Simulation summary

Q: What does PW91 give for HfPtSi(110) surface [F-43m] (film thickness 10.8 Å)?
A: The IP is 3.78 eV.

Task: estimate the GGA-PBEsol result for an atomically thin sheet of CdTeMoO6 [P-421m] (2L).
Answer: IP 7.93 eV

Experiment gives the (110) surface of AlSb (F-43m) an ionisation energy of 5.22 eV ((110) face).
Q: What does GGA-PBE give for cubic AlSb(110) surface (film thickness 11.0 Å)?
A: The IP is 4.83 eV.

Q: What does HSEsol give for the (0001) surface of 4H-Ge [P63/mmc] (13.3 Å film, hydrogen-capped)?
A: The IP is 4.78 eV.

Task: estimate the DFT-LDA result for ordered ZnSe0.5Te0.5(11-20) surface [P3m1] (film thickness 6.1 Å).
Answer: IP 5.81 eV

Q: What does optB88-vdW give for the (11-20) surface plane of gray antimony (Sb) (film thickness 6.6 Å)?
A: The IP is 4.82 eV.

Task: estimate the rev-vdW-DF2 result for an atomically thin sheet of CdI2-type HfSe2 (2L).
Answer: IP 5.64 eV

Q: What does HSE give for ordered Sn0.5Ge0.5O2(001) surface [P21/c] (film thickness 4.9 Å)?
A: The IP is 8.51 eV.

Task: estimate the GGA-PBE result for ZrSiC2(11-20) surface [P63mc] (film thickness 5.0 Å).
Answer: IP 3.74 eV

Task: estimate the r²SCAN result for monoclinic Ag2Te(010) surface (film thickness 6.6 Å).
Answer: IP 4.99 eV

When Bi2Te3 (R-3m) is measured, the ionisation energy is 5.3 eV (photoemission threshold).
Task: estimate the r²SCAN+D4 result for an atomically thin sheet of Bi2Te3 [R-3m] (thickness 1 layer).
Answer: IP 5.58 eV

In experiments on the (110) surface of InSb (F-43m), the ionisation energy is 4.77 eV (single crystal, (110) face, photoelectric threshold).
Q: What does HSE give for zinc blende InSb(110) surface [F-43m] (film thickness 6.9 Å)?
A: The IP is 4.93 eV.

Q: What does GGA-PBE give for an atomically thin sheet of ordered PtSe1.5S0.5 (remark: doubtful)?
A: The IP is 5.93 eV.

Q: What does HSE06@PBE give for an atomically thin sheet of W2MoS6 [Cm] (thickness 1 layer)?
A: The IP is 5.95 eV.

Task: estimate the RPBE+D3 result for a sheet of As4TeSe5 (remark: doubtful).
Answer: IP 4.87 eV

Q: What does r²SCAN give for a (110) surface slab of ThSiO4 (approx. thickness 13 Å, S instead of the outermost O)?
A: The IP is 6.20 eV.

Task: estimate the GGA-PBE result for a sheet of Pt3Se2S4.
Answer: IP 6.08 eV

Q: What does DFT-LDA give for an atomically thin sheet of HfZrSeO5 (remark: doubtful)?
A: The IP is 5.04 eV.

Task: estimate the GGA-PBE result for an atomically thin sheet of PtS2 [P-3m1] (2L).
Answer: IP 5.35 eV

Task: estimate the rev-vdW-DF2 result for a sheet of SnGeSe2 [Pmc21] (2 layers) (remark: doubtful).
Answer: IP 4.22 eV

Task: estimate the r²SCAN+D3(BJ)-ATM result for the (010) surface of Ta2O5 [Cmmm] (13.0 Å film).
Answer: IP 5.89 eV

Task: estimate the GGA-PBE result for ε-In2S3(0001) surface (film thickness 5.9 Å).
Answer: IP 5.88 eV

Q: What does r²SCAN give for Ga3P2As(11-20) surface [P3m1] (film thickness 7.8 Å)?
A: The IP is 5.49 eV.

Q: What does HSE06@PBE give for the (11-20) surface of SnGeSeTe [R3m] (6.3 Å film)?
A: The IP is 4.70 eV.